DFT results

According to r²SCAN, NiCd3 (space group Pm-3m) has a calculated band gap of 0.0 eV.

At the EAM (force field) level, monoclinic FePt3Ni8 (space group P2/m) (biaxially strained by +1.5% in the (100) plane) shows an energy relative to the unstrained cell of 3.575 meV/atom and a mean in-plane stress, positive in tension of 3.180 GPa.

According to rSCAN, tetragonal WMn2Al (space group P4/mmm) has a density of states within about 0.2 eV of the Fermi level of 0.573 states/eV per atom, a mean Fermi velocity of 3.125 10⁵ m/s and a largest spin moment on one atom of 3.170 μB.

At the r²SCAN level, tetragonal CaPt2Al (space group P4/mmm) shows a density of 11.14 g/cm³, a mean distance to the nearest neighbour of 2.717 Å, a lattice constant a of 3.024 Å, a lattice constant c of 7.452 Å and a mean distance from the Ca site to its 12 nearest neighbours of 3.063 Å.

At the r²SCAN+D3(BJ) level, NbSn2S2Se4 (space group P3m1) shows a volume of 24 Å³/atom.

At the r²SCAN level, rhombohedral Li2TaBiO6 (space group R3) (applied [0001]–[11-20] shear of +1.5%) shows a calculated band gap of 2.0 eV.

At the TPSS level, hexagonal Ba5Mg6 (space group P-6m2) (remark: doubtful: it includes the strain energy of another functional's geometry) shows a formation energy of 0.0 eV/atom.

According to PBEsol, NaYbSe2 (space group P63/mmc) has a bulk modulus of 44 GPa.

According to HSE06, CO2 (space group Cmce) (at 2 GPa) has a calculated band gap of 8.6 eV.

At the MS0 level, rhombohedral Ga5Al3As8 (space group R3m) (R3m configuration, 12% heteroatomic pairs) (remark: doubtful: it includes the strain energy of another functional's geometry) shows an energy relative to the R3m order with 38% unlike pairs of -0.624 meV/atom.

Experimentally, NaTiS2 (R-3m) at ambient pressure has a volume of 17.87 Å³/atom (diffraction). At the revTPSS level, trigonal sodium titanium disulfide (NaTiS2) (space group P-3m1) (at 15 gigapascals) shows a volume of 15 Å³/atom.

At the PET-MAD-S 1.6 (machine-learned potential) level, rhombohedral Ge7S6Te (space group R-3m) (remark: without LO-TO splitting) shows a highest zone-center phonon of 243 cm-1.

At the HISS level, monoclinic Ba3Al2In4 (space group C2/m) (at 6 gigapascals) shows a calculated band gap of 0.0 eV.

At the DD-RSH-CAM level, tetragonal LaLuV2O8 (space group I-4m2) shows a calculated smallest direct gap of 5.955 eV.

According to r²SCAN, orthorhombic Ba2Sc2O5 (space group Pbam) (at 2 gigapascals) has a median energy of the optical transitions of 8.664 eV.

According to r²SCAN, rhombohedral Mg7S5Se2 (space group R-3m) (biaxially strained by -2.4% in the (0001) plane) has a volume of 18 Å³/atom.

According to r²SCAN, rhombohedral Fe5Co2Pd (space group R3m) has a magnetic moment of 2.3 μB/atom.

According to r²SCAN, cubic MnTaMoIr (space group P-43m) (remark: doubtful) has a density of states within about 0.4 eV of the Fermi level of 0.680 states/eV per atom, a spin polarisation near the Fermi level of 70.62 %, a shear modulus (Hill average) of 92.81 GPa, a Young's modulus (Hill average) of 243.4 GPa, a highest zone-centre vibration of the computed cell of 250.3 cm⁻¹ and a largest spin moment on one atom of 3.585 μB.

According to r²SCAN, monoclinic Ag2HgSiS3Te (space group Cm) (biaxially strained by +1% in the (010) plane) has an energy relative to the unstrained cell of 1.253 meV/atom and a mean in-plane stress, positive in tension of 0.854 GPa.

According to HSE06, 3R-copper indium oxide (applied [0001]–[11-20] shear of +1.12%) has a calculated smallest direct gap of 2.647 eV, an energy relative to the unstrained cell of 0.103 meV/atom and a shear stress of 0.216 GPa.

According to PET-MAD-S 1.6 (machine-learned potential), tetragonal Sc4IrCu3 (space group I4/mmm) (I4/mmm configuration, 50% heteroatomic pairs) has a shear modulus (Hill average) of 45.84 GPa, a Young's modulus (Hill average) of 118.4 GPa, a highest zone-centre vibration of the computed cell of 253.7 cm⁻¹, an energy relative to the P4/mmm order of 6.302 meV/atom, a Poisson's ratio (Hill average) of 0.292 and a longitudinal speed of sound in a polycrystal of 4.752 km/s.

When As4S3 (Pnma) is measured, a = 9.12, b = 7.99, c = 10.1 Å (diffraction, on the paper's own axes) and the density is 3.6 g/cm³ (dimorphite (II), synthetic). According to HSE06+D3, dimorphite (As4S3) (space group Pnma) has a lattice constant a of 9.338 Å, a lattice constant b of 8.156 Å, a lattice constant c of 10.58 Å, a density of 3.263 g/cm³, a mean distance to the nearest neighbour of 2.214 Å and a shortest distance from S to its first shell of neighbours of 2.209 Å.

According to PBEsol, trigonal Hf2TaV3C4 (space group P-3m1) has a density of states within about 0.2 eV of the Fermi level of 0.499 states/eV per atom, a spin polarisation near the Fermi level of 15.86 % and a largest spin moment on one atom of 0.640 μB.

Experimentally, unstrained MgSiO3 (Pbca) has a volume of 10.39 Å³/atom (diffraction). At the rigid-ion Morse (force field) level, magnesium metasilicate post-perovskite (+2.4% [100] uniaxial strain) shows a volume of 9 Å³/atom.

According to EAM (force field), orthorhombic Co2PtCu (space group Pmmm) has a volume of 12 Å³/atom.

In the lab, unstrained Cr2B (I4/mcm) shows a volume of 9.67 Å³/atom (diffraction). At the LDA level, tetragonal dichromium boride (Cr2B) (space group I4/mcm) (+2% [001] uniaxial strain) shows a volume of 9 Å³/atom.

At the DD-RSH-CAM level, cation-ordered rock-salt trilithium niobate shows a calculated smallest direct gap of 7.107 eV and a median energy of the optical transitions of 11.94 eV.

At the mBJ level, hexagonal Li2Ba2SbBi (space group P-6m2) shows an electron effective mass of 0.41 m_e.

According to HSE06, tetragonal MgCoPb (space group P4/nmm) has an elastic constant C33 of 131.7 GPa, an elastic constant C44 of 6.90 GPa and a Poisson's ratio (Hill average) of 0.329.

According to LDA, LuAu2Sn (space group Fm-3m) (remark: doubtful: it includes the strain energy of another functional's geometry) has a formation energy of -0.7 eV/atom.

At the PBEsol level, tetragonal Mn14RuCo (space group P4/mmm) shows a density of states within about 0.4 eV of the Fermi level of 1.451 states/eV per atom.

At the PBEsol level, monoclinic TaPtGe (space group P2_1/m) shows a volume of 16 Å³/atom.